First-principles data

With r2SCAN, we obtain for FeSi-type cobalt monosilicide (remark: without LO-TO splitting) a top optical phonon of 446 cm-1. As measured, CoSi (P213) has a highest zone-centre phonon of 423.4 cm⁻¹ (B20 cubic, single crystal, 40 K, inelastic neutron scattering).
Calculations on In₂CN (#166) with RPBE yield a density of states within about 0.2 eV of the Fermi level of 0.450 states/eV per atom and a mean Fermi velocity of 4.810 10⁵ m/s.
With r2SCAN, we obtain for Hf₂ZrNbN₄ (#187) a density of 10.86 g/cm³, a mean distance to the nearest neighbour of 2.235 Å, a lattice constant a of 3.099 Å, a lattice constant c of 10.98 Å and a mean distance from the Zr site to its 6 nearest neighbours of 2.278 Å.
With PBEsol, we obtain for TiWO₅ (#107) (remark: doubtful: it includes the strain energy of another functional's geometry) an energy of formation of -2.40 eV/atom.
Calculations on Hf₃Zr₃TiN₇ (#107) with PET-MAD-S 1.6 (machine-learned potential) yield an energy of formation of -1.93 eV/atom.
With LDA, we obtain for RbHgBr₃ (#221) a volume of 32.3 Å³/atom.
With PET-OMat-S (machine-learned potential), we obtain for Fe₂SeTe (#164) a lowest optical phonon at the zone centre (negative if imaginary) of 55.80 cm⁻¹.
Calculations on orthorhombic barium chloride with PBEsol yield a volume of 28.4 Å³/atom. Experimentally, it has a volume of 29.24 Å³/atom (diffraction).
Calculations on BaAlGe (#187) ((0001) biaxial strain, ε = +2.25%) with PBEsol yield a lowest optical phonon at the zone centre (negative if imaginary) of 48.73 cm⁻¹.
With RPBE, we obtain for a 2D slab of WMo₂ReS₈ (biaxial strain ε∥ = +2.4%) a calculated band gap of 0.00 eV.
Calculations on calcium nitride hydride (Ca₂NH) (#164) with LDA (remark: without LO-TO splitting) yield a top optical phonon of 788 cm-1.
With r2SCAN, we obtain for Fe₂GaAl (#123) a net moment of 0.98 μB/atom.
With r2SCAN, we obtain for AlW₂Mo₃ (#6) ((100) biaxial strain, ε = -1%) a longest distance from Mo to its first shell of neighbours of 3.236 Å and a strain normal to the (100) plane of 0.833 %.
Calculations on Zn₂SSe (#115) with r2SCAN yield an energy relative to the Pmn21 structure of -3.13 meV/atom.
Calculations on TiTaNbC3 (I4mm) (+1% uniaxial strain along [110]) with PBEsol yield a density of states within about 0.2 eV of the Fermi level of 0.334 states/eV per atom.
Calculations on 2H-ScCuO₂ (#194) ((101̄0) biaxial strain, ε = +1.2%) with r2SCAN yield a volume of 12.9 Å³/atom. Experimentally, unstrained ScCuO2 (P63/mmc) has a volume of 12.78 Å³/atom (200 K, diffraction).
With PBE+D3(BJ), we obtain for WVS₃Se (#156) an energy of formation of -0.89 eV/atom.
Calculations on cubic LAO (#221) (strained +1.5% in shear between [110] and [001]) with r2SCAN yield a calculated smallest direct gap of 3.948 eV. Measurements on unstrained LaAlO3 (perovskite, R-3c) find a band gap of 5.6 eV.
Calculations on In5N2P2As (I-4m2) (+2% biaxial strain in the (001) plane) with PET-OMAD-S (machine-learned potential) yield a volume of 21.8 Å³/atom.
With PBEsol, we obtain for GaAlN₂ (#141) a calculated band gap of 1.82 eV.
With PBEsol, we obtain for CaSi2 (P4132) (on the lattice of SrSi2) a calculated band gap of 0.00 eV. Measurements on unstrained CaSi2 (6-layer polytype, R-3m) find a band gap of 0 eV (metallic, no gap).
With PBEsol, we obtain for KLaNBr (#160) ((112̄0) biaxial strain, ε∥ = +1.6%, ε⊥ = 0) a mean distance to the nearest neighbour of 2.788 Å, a shortest distance from La to its first shell of neighbours of 2.406 Å and a longest distance from La to its first shell of neighbours of 2.423 Å.
Calculations on Ni₃Ag₃Sn₂ (#38) ((001) biaxial strain, ε∥ = -3%, ε⊥ = 0) with PBEsol yield a mean distance to the nearest neighbour of 2.621 Å, a shortest distance from Ni to its first shell of neighbours of 2.572 Å and a longest distance from Ni to its first shell of neighbours of 3.043 Å.
Calculations on Hf₂ZrV₂O₁₀ (#160) with PET-OMat-S (machine-learned potential) yield a lowest optical phonon at the zone centre (negative if imaginary) of 74.10 cm⁻¹.
Calculations on Ti7Nb (Im-3m) with PBEsol yield a density of states within about 0.2 eV of the Fermi level of 2.168 states/eV per atom.
Calculations on RuNiSi4 (P4/mmm) with PBEsol yield an energy of formation of -0.43 eV/atom.
Calculations on TaNb₄N₅ (#38) ((001) biaxial strain, ε = +2.25%) with TPSS yield a density of states within about 0.2 eV of the Fermi level of 0.068 states/eV per atom.
Calculations on Ge₃Si₃N₈ (#6) ((001) biaxial strain, ε = -1%) with PBEsol yield a hole mass (harmonic mean over directions) of 1.222 m_e, an energy relative to the unstrained cell of 2.726 meV/atom and a mean in-plane stress, positive in tension of -3.822 GPa.
With SevenNet-0 (machine-learned potential), we obtain for Sr₂NbSnO₆ (#87) a lowest optical phonon at the zone centre (negative if imaginary) of -73.55 cm⁻¹.
Calculations on ScHfMo₂Ga₂ (#38) (ε_[010] = -1.5%, uniaxial) with PBEsol yield a volume of 17.0 Å³/atom.
With PBEsol, we obtain for KCoNiIn₉ (#187) ((101̄0) biaxial strain, ε = +2.4%) a lattice constant c of 4.370 Å, a density of 6.933 g/cm³, a mean distance to the nearest neighbour of 2.786 Å, a shortest distance from In to its first shell of neighbours of 2.495 Å, a longest distance from In to its first shell of neighbours of 3.270 Å and a strain normal to the (10-10) plane of -1.718 %.
Calculations on Si₂GeSn (#187) ((0001) biaxial strain, ε = -1.2%) with LDA yield a density of states within about 0.2 eV of the Fermi level of 0.141 states/eV per atom, an energy relative to the unstrained cell of 3.421 meV/atom and a mean in-plane stress, positive in tension of -1.990 GPa.